DFT results

At the r2SCAN+rVV10 level, LiZr2RhIrCuSn2 [R3m] shows a volume of 16.6 Å3/atom. At the r2SCAN+rVV10 level, U8NbMo2Tc [Pmmm] shows a volume of 17.9 Å3/atom. At the LDA level, Mo4C3 [C2/m] shows a volume of 10.8 Å3/atom. At the r2SCAN level, NaLa3O4 [Pm-3m] shows a volume of 16.3 Å3/atom. At the HSE06 level, Ca2GaSiAs [P63/mmc] shows a volume of 24.7 Å3/atom. At the r2SCAN+rVV10 level, HfBeSi [P63/mmc] shows a volume of 13.9 Å3/atom. At the r2SCAN+rVV10 level, CsTiO(NO3)3 [P21] shows a volume of 15.0 Å3/atom. At the r2SCAN level, TlBaMg3V3O12 [C2/c] shows a volume of 13.1 Å3/atom. At the r2SCAN level, CoSe [F-43m] shows a volume of 21.0 Å3/atom. As measured, CoSe (P63/mmc) has a volume of 15.12 Å³/atom (diffraction). At the r2SCAN level, α-GeTe shows a volume of 28.0 Å3/atom. As measured, GeTe (Fm-3m) has a volume of 27.16 Å³/atom (diffraction). At the r2SCAN level, Ag3Hg2AsI4 [I-4m2] shows a volume of 35.1 Å3/atom. According to r2SCAN+D4, AlZrTe3 [R3m] has a volume of 30.3 Å3/atom. According to r2SCAN+U, BaCuO2 [Cmcm] has a volume of 16.5 Å3/atom. At the r2SCAN level, TaW2 [P4/mmm] shows a volume of 16.5 Å3/atom. According to r2SCAN+U, LuCu6Ta7O22 [R-3] has a volume of 11.9 Å3/atom. At the rev-vdW-DF2 level, cubic (NH4)2SiF6 shows a volume of 8.1 Å3/atom. As measured, (NH4)2SiF6 (P63mc) has a volume of 8.50 Å³/atom (290 K, diffraction). According to r2SCAN, Mn2Co [P-3m1] has a volume of 12.5 Å3/atom. According to PBEsol, C15 LaMg2 [Fd-3m] has a volume of 27.3 Å3/atom. Experimentally, it has a volume of 28.49 Å³/atom (295 K, diffraction). According to r2SCAN, WO3 [P21] has a volume of 13.5 Å3/atom. Experiment gives WO3 (P21/c) a volume of 13.24 Å³/atom (diffraction). According to HSE06, BeGeN2 [Pmc21] has a volume of 9.1 Å3/atom. At the r2SCAN level, Ba3AlN3 [C2/m] shows a volume of 19.4 Å3/atom. According to r2SCAN, Gd3ZnO [Pm-3m] has a volume of 22.0 Å3/atom. At the r2SCAN+rVV10 level, Li3Zr2TiRh3Sn2Ge [I-4m2] shows a volume of 15.6 Å3/atom. According to r2SCAN, La8NiRh5 [I-4] has a volume of 25.8 Å3/atom. At the r2SCAN+rVV10 level, Cu3Sn2Si3P6 [I-43m] shows a volume of 17.8 Å3/atom. At the B3LYP level, GeO2 [I4/m] shows a volume of 11.7 Å3/atom. In the lab, GeO2 (P42/mnm) shows a volume of 9.20 Å³/atom (diffraction). According to r2SCAN, Cs2HgSnTe4 [I-42m] has a volume of 40.6 Å3/atom. According to r2SCAN+D4, PtS2 [R-3m] has a volume of 20.0 Å3/atom. Experimentally, PtS2 (P-3m1) has a volume of 18.26 Å³/atom (diffraction). According to r2SCAN+rVV10, Ag2Ti2VO6(PO4) [C2] has a volume of 11.9 Å3/atom. At the r2SCAN level, La2AlO4 [I4/mmm] shows a volume of 12.8 Å3/atom. At the PBEsol level, Ti5Ag2C3 [R-3m] shows a volume of 13.0 Å3/atom. At the r2SCAN level, Sr7Pb2Be6Ti8O31 [P2] shows a volume of 11.2 Å3/atom.